Calculated properties

titanium zirconium molybdenum telluride (Ti2ZrMoTe8) [P2/m, monoclinic] | r²SCAN+rVV10 (remark: doubtful) | arithmetic mean of the Voigt and Reuss shear moduli 19.98 GPa | polycrystalline Young's modulus (Hill) 49.29 GPa | Poisson's ratio (Hill) 0.234
cesium rhodium nickel sulfide (Cs2Rh2NiS4) [Cmcm, orthorhombic] | DFT-PBEsol | cell volume per atom 24 A^3/atom
Hf3PtS4Te4 [P2/m, monoclinic], +2% biaxial strain parallel to (100) | r²SCAN+D3(BJ) | mean density of states in a window of roughly ±0.4 eV centred on EF 0.240 states/eV per atom | strain energy Es 7.285 meV per atom | average in-plane stress (tensile positive) 2.146 GPa
β-cristobalite SiO2 [I-42d, tetragonal] | DFT-PBEsol | computed direct gap Eg,dir 5.780 eV; vs measured: SiO2 (P42/mnm): optical gap 8.75 eV (single crystal, 290 K, optical absorption threshold)